With hybrid DFT (HSE06), we obtain for Al3Ti3In2 (Amm2) (on the lattice of Mg3Ti3In2) (remark: doubtful: the cells may be in different spin or electronic states, so their differences needn't come from the stated change) a net magnetic moment μ of 0.02 Bohr magnetons per atom.

Calculations on Na2MgSiTe4 (I-42m) with DFT (PBEsol) yield a lowest ω_opt(Γ) (< 0 if imaginary) of 54.99 cm⁻¹.

Calculations on Na5Ge2 (R-3m, #166) with BEEF-vdW yield an average DOS within approximately ±0.2 eV of the Fermi level of 0.285 states/eV per atom.

With DFT (PBEsol), we obtain for Mg4MnSe2Te3 (Imm2, #44) (remark: not the ground state) a net magnetic moment μ of 0.50 Bohr magnetons per atom.

Calculations on TeO3 (Pnma, #62) with DFT (PBEsol) yield a computed energy band gap of 1.31 eV. In experiments on TeO3 (VF3-type rhombohedral (phase I, beta-TeO3), R-3c), the band gap is 3.25 eV (powder).

Calculations on SrPbF6 (R-3, #148) (in the SrSnF6 lattice) with DFT (PBEsol) yield a computed lowest direct band-gap energy E_dir of 3.907 eV.

Calculations on Cs4AuLiAs2 (C2/m) with PBEsol+D3(BJ) (remark: doubtful) yield a CBM effective mass of 0.62 m_e.

With SCAN+rVV10, we obtain for Zn6S3Se2Te (R3m) a computed energy band gap of 0.63 eV.